Simulation summary

| Crystal | Space group | Theory | Remark | Result | experimental value |
|---|---|---|---|---|---|
| C40H24F4N2O8Ru2 | P-1 | HSE06 | - | theoretical minimum vertical gap between the valence and conduction bands 0.89 eV | - |
| CaBa4Po5 | R-3m | r2SCAN+rVV10 | - | theoretical minimum vertical gap between the valence and conduction bands 2.21 eV; theoretical Eg^SOC 0.94 eV | - |
| RuRb2I2Cl4 | C2/m | HSE06 | - | theoretical minimum vertical gap between the valence and conduction bands 1.51 eV | - |
| Mo2Ba4Na2O11 | Amm2 | HSE06 | - | theoretical minimum vertical gap between the valence and conduction bands 4.10 eV; theoretical Eg^SOC 4.00 eV | - |
| CdI2 | R-3m | HSE06 | - | theoretical minimum vertical gap between the valence and conduction bands 3.42 eV; theoretical Eg^SOC 2.91 eV; theoretical min. direct gap (incl. SOC) 3.16 eV | CdI2 (P63mc): smallest direct gap 3.8 eV (at an unstated temperature, by optical reflectivity, on a single crystal); CdI2 (phase not stated): band gap 3.5 eV |
| LaMoO4Cl | C2/m | r²SCAN | - | theoretical minimum vertical gap between the valence and conduction bands 3.59 eV | - |
| Pt3TaMg2Sb3 | Cc | HSE06 | - | theoretical minimum vertical gap between the valence and conduction bands 0.44 eV; theoretical Eg^SOC 0.34 eV; theoretical min. direct gap (incl. SOC) 0.34 eV | - |
| SnBaBr6 | C2/m | HSE06 | - | theoretical minimum vertical gap between the valence and conduction bands 1.80 eV; theoretical Eg^SOC 1.81 eV; theoretical min. direct gap (incl. SOC) 1.81 eV | - |
| TlSbBr6 | C2/c | r2SCAN+rVV10 | - | theoretical minimum vertical gap between the valence and conduction bands 1.18 eV; theoretical Eg^SOC 1.04 eV | - |
| Mg6CoO8 | Fm-3m | HSE06 | - | theoretical minimum vertical gap between the valence and conduction bands 3.48 eV | - |
| TlKF3 | P-1 | r²SCAN | - | theoretical minimum vertical gap between the valence and conduction bands 3.41 eV; theoretical Eg^SOC 2.96 eV | - |
| C8H10Ag2N6O4S | C2/c | HSE06 | - | theoretical minimum vertical gap between the valence and conduction bands 3.60 eV; theoretical Eg^SOC 3.55 eV | - |
| Na2LiCrH6 | Fm-3m | HSE06 | - | theoretical minimum vertical gap between the valence and conduction bands 5.08 eV | - |
| AlPbSbO6 | P-31c | HSE06 | - | theoretical minimum vertical gap between the valence and conduction bands 2.01 eV; theoretical Eg^SOC 1.96 eV; theoretical min. direct gap (incl. SOC) 2.04 eV | - |
| Na2PbNpBr8 | P2/m | HSE06 | - | theoretical minimum vertical gap between the valence and conduction bands 1.75 eV | - |
| YCuSnTe3 | Pnma | HSE06 | - | theoretical minimum vertical gap between the valence and conduction bands 1.63 eV; theoretical Eg^SOC 1.02 eV; theoretical min. direct gap (incl. SOC) 1.43 eV | - |
| YAlO3 | Cmcm | HSE06 | - | theoretical minimum vertical gap between the valence and conduction bands 5.74 eV; theoretical Eg^SOC 5.74 eV | - |
| TlPCl3 | P-1 | HSE06 | - | theoretical minimum vertical gap between the valence and conduction bands 2.07 eV; theoretical Eg^SOC 2.04 eV; theoretical min. direct gap (incl. SOC) 2.07 eV | - |
| NaKCs2Se2 | Ibam | r2SCAN+rVV10 | - | theoretical minimum vertical gap between the valence and conduction bands 2.71 eV | - |
| CaSe | P63/mmc | HSE06 | - | theoretical minimum vertical gap between the valence and conduction bands 3.50 eV; theoretical Eg^SOC 3.03 eV; theoretical min. direct gap (incl. SOC) 3.35 eV | CaSe (Fm-3m): band gap 3.85 eV; CaSe (phase not stated): smallest direct gap 4.9 eV (2 K, at X) |
| Ti4CaO8 | C2/m | HSE06 | - | theoretical minimum vertical gap between the valence and conduction bands 1.53 eV | - |
| TlYGeBr6 | P312 | HSE06 | - | theoretical minimum vertical gap between the valence and conduction bands 4.17 eV; theoretical Eg^SOC 3.66 eV; theoretical min. direct gap (incl. SOC) 4.00 eV | - |
| Ho4GaSbS9 | Aea2 | HSE06 | 4f levels left out | theoretical minimum vertical gap between the valence and conduction bands 3.19 eV; theoretical Eg^SOC 3.08 eV; theoretical min. direct gap (incl. SOC) 3.12 eV | - |
| LiKS5 | P-1 | HSE06 | - | theoretical minimum vertical gap between the valence and conduction bands 0.79 eV; theoretical Eg^SOC 0.51 eV; theoretical min. direct gap (incl. SOC) 0.79 eV | - |